Computed values

| Formula | Symmetry | Case | Theory | Result | expt. |
|---|---|---|---|---|---|
| BeP2O4F4 | No. 9 | - | an optimally tuned hybrid (PBE-based) | calculated excess of the least direct gap over the band gap, by the optimally tuned hybrid 0.05 eV; tuned share of exact exchange at short range 40.8 %; spread of the Wannier function that it's tuned on 1.92 Å² | - |
| Ba2HoRuO6 | Fm-3m | - | r2SCAN | energy given off on taking up CO2 1.51 eV per molecule; mass that the first step takes up as CO2 11.5 % | - |
| SrGeN2 | No. 122 | - | the RPA on formation and cohesion (on PBEsol's orbitals) | formation energy by the RPA -0.64 eV per atom; cohesive energy by the RPA 4.34 eV per atom | - |
| cadmium telluride | No. 129 | no spin | r2SCAN+rVV10 | formation energy -0.41 eV per atom | CdTe (F-43m): formation enthalpy = -92.5 kJ/mol (single crystal, 298 K) |
| Mg2Rh2Zn3Pb | No. 194 | no spin | r2SCAN | density 7.60 g/cm³; cohesive energy 2.91 eV/atom; states at Fermi level 0.431 per eV per atom | - |
| barium monoferrite | No. 5 | - | PBE | calculated least direct gap 1.54 eV | - |
| Lu3Os | No. 62 | - | r2SCAN | magnetic moment 0.00 μB per atom | - |
| RbTlIn2Te4 | I422 | - | HSEsol | calculated least direct gap 2.14 eV; density 6.39 g/cm³; energy above competing phases 2 meV/atom | - |
| Mg2HgAs2 | No. 156 | - | r2SCAN+rVV10 | bulk modulus 61 GPa | - |
| Li5AlS4 | No. 121 | - | PBE | magnetic moment 0.00 μB per atom | - |
| pavonite (AgBi3S5) | - | - | HSE06 | calculated band gap 1.07 eV | band gap = 0.6 eV (polycrystal, 295 K, diffuse reflectance absorption edge) |
| ordered NbSe1.5S0.5 | No. 156 | - | optB86b-vdW | volume 21.5 Å³ per atom | - |